Computed values

Ta2MoO8 (Cmm2) (+6.75% shear strain between [010] and [001]) was studied in HSE06@PBE (remark: doubtful: the cells may differ in a second way, such as a distortion that only some of them made, so their differences needn't come from the stated change), where its calculated electronic band gap equals 2.90 eV.
Within GLLB-SC, trigonal Hf2CN4 (P-3m1, no. 164) (+3% biaxial strain in the (0001) plane) is found to have a calculated electronic band gap of 4.15 eV.
monoclinic intermetallic W4CuAgGa2 (Pm, no. 6) was studied in HSE06 hybrid DFT, where its calculated electronic band gap equals 0.00 eV.
trigonal Pb5ZnS3Te3 (P3m1, no. 156) was studied in HSE06 hybrid DFT, where its calculated electronic band gap equals 0.99 eV.
Within DD-PBE0, trigonal Yb2O2S (P-3m1, no. 164) (at 3 GPa) (remark: 4f levels left out) is found to have a calculated electronic band gap of 4.50 eV.
monoclinic intermetallic Ti5Co2 (C2/c, no. 15) was studied in WC, where its calculated electronic band gap equals 0.00 eV.
tetragonal thallium bismuth telluride (Tl3BiTe4) (I4/mmm, no. 139) was studied in HSE06 hybrid DFT, where its calculated electronic band gap equals 0.00 eV.
Within LAK, Ni8CuAu3 (P-6m2) is found to have a calculated electronic band gap of 0.00 eV.
triclinic C9H8ClNO3 (P-1, no. 2) (at 6 GPa) was studied in DD-RSH-CAM, where its calculated electronic band gap equals 5.26 eV.
Within SOGGA, trigonal intermetallic Ni3CuAl6 (P3m1, no. 156) (+0.75% shear strain between [1-100] and [0001]) is found to have a calculated electronic band gap of 0.00 eV.
monoclinic C7H4Br2Se (P21/m, no. 11) was studied in DD-RSH-CAM, where its calculated electronic band gap equals 2.48 eV.
Within MS1, hexagonal tantalum niobium molybdenum phosphide (Ta2Nb2MoP5) (P-6m2, no. 187) (P-6m2 order with 0% unlike pairs) is found to have a calculated electronic band gap of 0.00 eV.
In experiments on unstrained Al (phase not stated), the band gap is 0 eV (a metal, no gap). hcp Al (+5.4% shear strain between [0001] and [11-20]) was studied in BEEF-vdW, where its calculated electronic band gap equals 0.00 eV.
Within HSE06 hybrid DFT, trigonal titanium manganese telluride (TiMnTe4) (P-3m1, no. 164) (-1.5% biaxial strain in the (0001) plane) is found to have a calculated electronic band gap of 0.00 eV.
Experimentally, unstrained NbAs (I41md) has a band gap of 0 eV (metallic, no gap). Within HSE06 hybrid DFT, tetragonal niobium arsenide (NbAs) (I41md, no. 109) (-1.5% uniaxial strain along [110]) is found to have a calculated electronic band gap of 0.00 eV.
cubic intermetallic TiVCo4 (F-43m, no. 216) was studied in PBEsol+DMFT, where its calculated electronic band gap equals 0.00 eV.